formula & symmetry & system & functional & remark & result & measured \\
\hline
orthorhombic La₅Si₂Te & Fmmm & - & PBEsol+D3(BJ) & - & density of states within about 0.4 eV of the Fermi energy 1.206 states/eV per atom & - \\
cubic AlNiRuMn & F4̄3m & - & DFT (PBEsol) & - & B0 205 GPa & - \\
orthorhombic lanthanum lutetium oxide & - & - & hybrid DFT (HSE06) & - & calculated max. energy gap near EF 6.362 eV; calculated highest occupied to lowest unoccupied eigenvalue gap 6.362 eV & optical gap 5.6 eV (at an unstated temperature, on a single crystal) \\
tetragonal Hf₃Te₂ & I4/mmm & - & HSE06+D3(BJ) & - & density of states within about 0.4 eV of the Fermi energy 0.355 states/eV per atom & - \\
tetragonal Bi₂MnTi₄(100) surface & I4/mcm & 10.4 Å slab & rMS-RPBEl & - & density of states within about 0.2 eV of the Fermi energy 0.721 states/eV per atom; spin polarization near the Fermi level 28.36 %; maximum spin magnetic moment on a single atom 0.409 Bohr magnetons & - \\
GeHfO3 & R3m & Al substituting for Ge, 1 in 7 & hybrid DFT (HSE06) & - & calculated max. energy gap near EF 2.394 eV; calculated highest occupied to lowest unoccupied eigenvalue gap 2.394 eV; cell spin magnetic moment 1 Bohr magnetons; maximum spin magnetic moment on a single atom 0.142 Bohr magnetons & - \\
hexagonal NaIBr₂ & P6₃/mmc & Se_Br, on 1 of 16 sublattice sites & DFT (r2SCAN) & - & unit-cell parameter a 4.530 Å; unit-cell edge length c 16.71 Å; average of the 4 shortest interatomic distances from the doping site 2.888 Å; lattice volume change on a per-atom basis -0.699 % & - \\
orthorhombic NiRhNb(100) surface & Amm2 & 9.6 Å slab & hybrid DFT (HSE06) & doubtful: it includes the strain energy of another functional's geometry & surface energy per unit area 2.5 J m⁻² & - \\
GaAlPSb & P2/m & - & PET-OMat-S+D3(BJ) (machine-learned potential) & - & B0 54 GPa & - \\
tetragonal ordered Ge₀.₅Si₀.₅O₂ & P4̄2₁m & V_O (q = 0) (next to 1 Ge and 2 Si), 24-atom cell, chemical potentials of the pure elements & DFT (PBEsol) & - & defect formation energy 5.1 eV & - \\
orthorhombic PdSr₃Ba₂(100) surface & Immm & 8.8 Å slab & DFT (r2SCAN) & - & ⟨dNN⟩ 3.440 Å; slab thickness between the outermost nuclei 6.872 Å; shortest interatomic distance 2.955 Å & - \\
chromium aluminum carbide MAX phase & - & Ir_Al, on 1 of 8 sublattice sites & optB88-vdW & - & density of states within about 0.4 eV of the Fermi energy 0.945 states/eV per atom; spin polarization near the Fermi level 0.01 %; cell spin magnetic moment 0.285 Bohr magnetons; maximum spin magnetic moment on a single atom 0.055 Bohr magnetons & - \\